Computed values

When K2MgI2Br2 (I4/mmm) is calculated with DFT-r2SCAN, the atomic volume is 35.7 A^3/atom.
When CsZr4In2Ga2 (Cmmm) is calculated with DFT-r2SCAN, the atomic volume is 25.6 A^3/atom.
We ran DFT-r2SCAN on NiZn₂ (Pnma, #62) and found that its atomic volume is 12.3 A^3/atom.
We ran r2SCAN+rVV10 on TiSnS₂ (P-3m1, #164) and found that its atomic volume is 21.0 A^3/atom.
When Ba₃Te₂O₉ (R-3c, #167) is calculated with DFT-HSE06, the atomic volume is 15.4 A^3/atom. As measured, Ba3Te2O9 (P63/mmc) has a volume of 15.19 Å³/atom (diffraction).
When LiMg₃Ir₂GaGe (P-3m1, #164) is calculated with r2SCAN+rVV10, the atomic volume is 16.8 A^3/atom.
We ran r2SCAN+U on Fe₅O₈ (C2/m, #12) and found that its atomic volume is 11.0 A^3/atom.
When Ta₂Ni₁₀PoTeSe₂ (Amm2, #38) is calculated with r2SCAN+rVV10, the atomic volume is 15.9 A^3/atom.
We ran DFT-r2SCAN on Ti₄WC₅ (P6₃/mmc, #194) and found that its atomic volume is 10.1 A^3/atom.
When Ga₂Te₃ (Cc, #9) is calculated with r2SCAN+rVV10, the atomic volume is 31.2 A^3/atom.
When V₃O₂(BO₃) (P2₁2₁2, #18) is calculated with DFT-HSE06, the atomic volume is 9.8 A^3/atom.
We ran DFT-r2SCAN on CaMg₉Si₁₀As₂₀ (C2, #5) and found that its atomic volume is 23.7 A^3/atom.